Computed values

At the DFT-r2SCAN level, NbSn2 (space group P6_222) shows a states at the Fermi level of 0.68 per eV per atom.

At the r²SCAN+rVV10 level, Cr2Cu2As3O (space group P4/nmm) shows a largest spin moment within a sphere of 3.49 μB.

According to DFT-HSE06, Na4MgSi2Te6 (space group C2) has a theoretical band gap of 2.59 eV.

At the DFT-r2SCAN level, ScMnCu4In2 (space group P4/mmm) shows a nearest neighbours (Cu–In) of 2.68 Å, a nearest neighbours (Mn–Cu) of 2.68 Å and a nearest neighbours (Sc–Cu) of 2.76 Å.

At the DFT-r2SCAN level, Ta2C (space group Pnma) shows an absorption of a small sphere in water (400 to 700 nm) of 12 μm²/μm³ and an absorption of a small sphere in water (700 to 1350 nm) of 4.2 μm²/μm³.

According to DFT-r2SCAN, CsCuSc2S4 (space group Cmcm) has a hole mass (along a) of 1.0 m_e, a hole mass (along c) of 2.4 m_e and a hole mass (along b) of 3.1 m_e.

At the r²SCAN+rVV10 level, C14H8MnN8 (space group C2/c) shows an energy above hull of 252 meV/atom, a cohesive energy of 5.37 eV/atom and a density of 1.62 g/cm³.

According to r²SCAN+U, Ba2BiMnO6 (space group Fm-3m) has a states at the Fermi level per eV per atom of its element (Ba 5d) of 0.001, a states at the Fermi level per eV per atom of its element (Bi 6s) of 0.14, a states at the Fermi level per eV per atom of its element (Bi 6p) of 0.015, a states at the Fermi level per eV per atom of its element (Mn 3d) of 0.21 and a states at the Fermi level per eV per atom of its element (O 2p) of 0.068.

At the DFT-r2SCAN level, La3PdAg (space group C2/m) shows a states at the Fermi level of 0.96 per eV per atom.

According to r²SCAN+U, Ba2LaFe3O8 (space group P4/mmm) has an electron mass (in the ab plane) of 1.7 m_e and an electron mass (along c) of 25 m_e.

At the DFT-r2SCAN level, SrYCu2 (space group P4/mmm) shows a mean Bader charge (Sr) of 1.22 e, a mean Bader charge (Y) of 1.51 e and a mean Bader charge (Cu) of -1.36 e.

According to r²SCAN+rVV10, Na2YUTe4 (space group P2/m) has a formation energy of -1.36 eV per atom.

At the DFT-r2SCAN level, Ba2LaCu6 (space group P6/mmm) shows an interband ε2 (0.5 eV) of 38, an interband ε2 (0.75 eV) of 29, an interband ε2 (1 eV) of 32, an interband ε2 (1.25 eV) of 28, an interband ε2 (1.5 eV) of 19 and an interband ε2 (2 eV) of 10.

According to DFT-r2SCAN, YbNiIn2 (space group Cmcm) has a mean interband ε2 from 800 to 2500 nm of 36.

According to DFT-r2SCAN, Sc2Si9B36C (space group Cm) has a formation energy of -0.19 eV per atom.

In the lab, MgMoO4 (C2/m) shows a refractive index of 1.83 (powder, at 589 nm, middle principal value, grain immersion in white light). According to r²SCAN shifted to the HSE06 gap, magnesium molybdate (MgMoO4) (space group P2/c) has a refractive index at long wavelengths of 2.16, an electronic permittivity of 4.67, a refractive index at 589 nm of 2.25, a birefringence at long wavelengths of 0.058, a birefringence at 589 nm of 0.051 and a Abbe number of 18.